Crystal; Space group; System; Functional; Remark; Result; expt.
rhombohedral LiScAlBiO6; R3; -; LDA; -; conduction-band effective mass 0.43 m0; -
tetragonal FeBi2; I4/mcm; -; LDA; -; "DOS within ~0.2 eV of EF 1.041 states/eV per atom; spin polarization P close to the Fermi level -54.43 %; maximum spin magnetic moment on a single atom 2.129 μB"; -
half-Heusler HfPtGe; F-43m; -; B3PW91; -; computed lowest direct bandgap 2.344 eV; -
tetragonal NbMoN; P4/nmm; (001) biaxial strain, ε = +1%; r²SCAN+rVV10; -; computed bandgap 0.00 eV; -
trigonal BaSi2; P-3m1; -; SCAN+rVV10; -; "DOS within ~0.2 eV of EF 0.269 states/eV per atom; avg. Fermi velocity vF 5.726 10⁵ m/s"; -
tetragonal AgIn5Te8; P-42m; -; SCAN; doubtful: it includes the strain energy of another functional's geometry; formation energy -0.36 eV atom⁻¹; formation enthalpy -507 kJ/mol (at 298 K, by electromotive force measurements)
ferroselite (FeSe2); -; -; MN15-L; -; computed lowest direct bandgap 1.490 eV; -
Pb4MgS5; R-3m; at 0.5 GPa; AM05; -; volume 24.0 Å^3/atom; -